{"compound": "HgTe", "space_group": "F4̄3m", "method": "PET-MAD-S 1.6 (machine-learned potential)", "remark": "without LO-TO splitting", "highest-frequency Γ mode without LO–TO splitting [cm⁻¹]": 97, "experimental value": "HgTe (zinc blende, F-43m): highest zone-centre phonon = 116 cm⁻¹ (film, 1.5 K, resonant Raman scattering)"}
{"compound": "PbCdSeTe", "space_group": "P3m1", "method": "PET-OMat-S (machine-learned potential)", "isotropic shear modulus μ (Hill approximation) [GPa]": 3.23, "Young's modulus (Voigt–Reuss–Hill average) [GPa]": 9.36, "single-crystal elastic constant C11 [GPa]": 39.22, "single-crystal elastic constant C12 [GPa]": 26.92, "single-crystal elastic constant C13 [GPa]": 29.13, "single-crystal elastic constant C33 [GPa]": 37.05}
{"compound": "Mn₂CoSn", "space_group": "F4̄3m", "method": "r2SCAN+rVV10", "total magnetic moment per atom [μB per atom]": 2.24, "experimental value": "saturation moment per atom = 0.745 μB (polycrystal, 5 K, SQUID)"}
{"compound": "NiPS₃", "space_group": "C2/m", "system": "uniaxial strain ∥ [010]: +1.2%", "method": "PBE+D3(BJ)", "remark": "not the ground state", "longest center-to-vertex distance in the S coordination polyhedron [Å]": 2.051, "average transverse strain [%]": -0.263}
{"compound": "InGaAlSb₃", "space_group": "Imm2", "method": "PET-OMat-S (machine-learned potential)", "lowest optical phonon frequency at Γ (imaginary shown as negative) [cm⁻¹]": 42.91}
{"compound": "FePt2Cu", "space_group": "P4/mmm", "method": "GGA-PBE", "remark": "not the ground state", "total magnetic moment per atom [μB per atom]": 0.99}
{"compound": "hcp Co", "system": "at a pressure of 5 GPa", "method": "PET-OMat-S (machine-learned potential)", "cell volume per atom [Å3/atom]": 9.9, "experimental value": "Co (P63/mmc) at ambient pressure: volume = 11.07 Å³/atom (diffraction)"}
{"compound": "Cd₃MnSe₄", "space_group": "Pmm2", "method": "r²SCAN", "enthalpy of formation [eV/atom]": -0.81}